{"formula": "N2IBrCl2", "sg": "P-1, #2", "xc": "PBEsol+D3(BJ)", "remark": "doubtful: it includes the strain energy of another functional's geometry", "energy of formation [eV/atom]": -0.3}
{"formula": "Nb2NiSi2", "sg": "Immm, #71", "xc": "HSE06", "elastic Debye temperature [K]": 604.6}
{"formula": "LaScInN3", "sg": "P2/m, #10", "xc": "HSE06", "energy of formation [eV/atom]": -0.9}
{"formula": "ZnAl2GeN4", "sg": "Pm, #6", "xc": "r2SCAN", "volume [Å³/atom]": 11}
{"formula": "NaAuO2", "sg": "Cmcm", "xc": "HSE06", "lattice constant a [Å]": 3.696, "lattice constant b [Å]": 11.25, "lattice constant c [Å]": 5.865, "density [g/cm³]": 6.860, "mean distance to the nearest neighbour [Å]": 2.086}
{"formula": "Rb2K2Na4Se3S", "sg": "I4mm, #107", "xc": "r2SCAN+D4", "mean electronic relative permittivity": 3.476, "long-wavelength refractive index (mean over directions)": 1.865, "birefringence (extraordinary less ordinary index)": -0.002}
{"formula": "Ba2LaRuO6", "sg": "R-3", "case": "+2% uniaxial strain along [0001]", "observed": "unstrained Ba2LaRuO6 (P-1): volume 15.59 Å³/atom (diffraction)", "xc": "PBEsol", "remark": "not the ground state", "volume [Å³/atom]": 15}
{"formula": "Pb5Si3", "sg": "Amm2, #38", "xc": "PBEsol", "density of states within about 0.4 eV of the Fermi level [states/eV per atom]": 0.421, "highest zone-centre vibration of the computed cell [cm⁻¹]": 445.8}
{"formula": "Sn5C", "sg": "I-4m2, #119", "xc": "PBEsol", "resistivity times mean free path, ρλ (along c) [10⁻¹⁶ Ω m²]": 53.82}
{"formula": "Nb4Cu", "sg": "Fmmm, #69", "xc": "HSE06", "volume [Å³/atom]": 17}
{"formula": "cubic perovskite BaZrO3", "case": "strained +3% in shear between [110] and [001]", "observed": "unstrained BaZrO3 (cubic perovskite, Pm-3m): smallest direct gap 4.86 eV (UV-visible transmittance)", "xc": "r2SCAN", "calculated smallest direct gap [eV]": 3.791}
{"formula": "In4AlAs4Sb", "sg": "R3m, #160", "xc": "LDA", "volume [Å³/atom]": 28}
{"formula": "Rh3CuAl4", "sg": "P4/mmm, #123", "xc": "MACE-MPA-0 (machine-learned potential)", "volume [Å³/atom]": 13}
{"formula": "In2BiSe", "sg": "R-3m", "xc": "PBEsol", "volume [Å³/atom]": 27}
{"formula": "Ta2CuRuNi2Ga2", "sg": "C222, #21", "xc": "r2SCAN", "energy of formation [eV/atom]": -0.3}
{"formula": "ScHfP2", "sg": "P4/mmm, #123", "xc": "PBEsol", "remark": "without LO-TO splitting", "top optical phonon [cm-1]": 364}
{"formula": "Sn7Se2Te5", "sg": "C2/m, #12", "xc": "PBEsol", "mean distance from the Sn site to its 6 nearest neighbours [Å]": 3.100}
{"formula": "LaRuC2", "sg": "Cmcm", "xc": "PBEsol", "energy of formation [eV/atom]": -0.2}
{"formula": "BaReN3", "sg": "Cmcm", "xc": "HISS+SOC", "calculated band gap [eV]": 0.0}
{"formula": "HfPd5Al", "sg": "P4/mmm", "xc": "HSE06", "remark": "doubtful: it includes the strain energy of another functional's geometry", "energy of formation [eV/atom]": -1.0}
{"formula": "Mg2ScIn", "sg": "P4/mmm", "xc": "LDA", "volume [Å³/atom]": 21}
{"formula": "AgZrPd2", "sg": "P4/mmm, #123", "xc": "SevenNet-l3i5 (machine-learned potential)", "energy of formation [eV/atom]": -0.5}
{"formula": "Nb6PtSn", "sg": "Pm-3, #200", "xc": "r2SCAN+SOC", "energy of formation [eV/atom]": -0.3}
{"formula": "Sr6SnGeNF", "sg": "F-43m, #216", "xc": "PBEsol", "lowest optical phonon at the zone centre (negative if imaginary) [cm⁻¹]": -36.33}
{"formula": "Zn7S4Se3", "sg": "R3m, #160", "xc": "r2SCAN", "lattice constant a [Å]": 3.891, "lattice constant c [Å]": 66.96, "density [g/cm³]": 4.669, "mean distance to the nearest neighbour [Å]": 2.363}
{"formula": "K2AgIrCl6", "sg": "P-3m1, #164", "case": "[1-100] axis strained uniaxially by -0.5%", "xc": "Hartree-Fock", "volume [Å³/atom]": 34}
{"formula": "SrCuF4", "sg": "I4/mcm, #140", "xc": "HSE06", "remark": "without LO-TO splitting", "top optical phonon [cm-1]": 493}
{"formula": "CsCaLaCl6", "sg": "P312", "case": "on the lattice of CsCaLaBr6", "xc": "PBEsol", "calculated smallest direct gap [eV]": 4.658}
{"formula": "Sr2RuH6", "sg": "Fm-3m", "xc": "PBEsol", "calculated band gap [eV]": 2.1}
{"formula": "In2Ga2NP2As", "sg": "Pmm2", "xc": "optB88-vdW", "density of states within about 0.4 eV of the Fermi level [states/eV per atom]": 0.042}
{"formula": "GdTaO4", "sg": "P2/c, #13", "xc": "r2SCAN", "calculated band gap [eV]": 4.5}
{"formula": "Sc2O", "sg": "P-3m1", "xc": "MS-PBEl", "energy of formation [eV/atom]": -1.9}